Simulation summary

We ran LDA (VWN) on a sheet of TiSnSSe3 and found that its average DOS within approximately ±0.2 eV of the Fermi level is 0.226 states/eV per atom.
We ran r2SCAN on In₂Pt [Fm3̄m] ((001)-plane biaxial strain: -1%) and found that its average DOS within approximately ±0.2 eV of the Fermi level is 0.364 states/eV per atom, its ⟨vF⟩ is 11.85 10⁵ m/s, its E_strain is 1.680 meV per atom and its mean in-plane stress (negative in compression) is -1.253 GPa.
We ran rSCAN on SrAl2Si2 [P-3m1] and found that its average DOS within approximately ±0.2 eV of the Fermi level is 0.090 states/eV per atom.
We ran vdW-DF-cx on K2NiF4-type VSr₂O₄ ((110)-plane biaxial strain: -0.75%) and found that its average DOS within approximately ±0.2 eV of the Fermi level is 0.321 states/eV per atom, its degree of spin polarisation around EF is 82.89 % and its largest local magnetic moment (spin contribution) is 0.734 Bohr magnetons.
We ran PBE on AlCo₂Nb [P4/mmm] and found that its average DOS within approximately ±0.2 eV of the Fermi level is 0.489 states/eV per atom, its ⟨vF⟩ is 3.172 10⁵ m/s, its degree of spin polarisation around EF is 49.92 % and its largest local magnetic moment (spin contribution) is 0.966 Bohr magnetons. In experiments on AlCo2Nb (Fm-3m), the ordered moment is 0.67 μB (for Co).
We ran PBE on TiHfGe₂Si₂ [C2] and found that its average DOS within approximately ±0.2 eV of the Fermi level is 0.351 states/eV per atom.
We ran LDA on NiCoSi₄ [R3̄m] ((0001)-plane biaxial strain: -1%) and found that its average DOS within approximately ±0.2 eV of the Fermi level is 0.177 states/eV per atom, its E_strain is 3.143 meV per atom and its mean in-plane stress (negative in compression) is -4.142 GPa.
When tungsten is calculated with PBE, the average DOS within approximately ±0.2 eV of the Fermi level is 0.459 states/eV per atom, the ⟨vF⟩ is 8.011 10⁵ m/s, the Hill shear modulus is 150.0 GPa, the Young's modulus (Voigt–Reuss–Hill average) is 386.4 GPa, the C11 is 514.2 GPa and the C12 is 199.3 GPa. In experiments on it, the shear modulus is 160.6 GPa (293 K), the Young's modulus is 400 GPa (wire), the C11 is 512.6 GPa (single crystal, 293 K, ultrasonic) and the C12 is 204.5 GPa (single crystal, 298 K).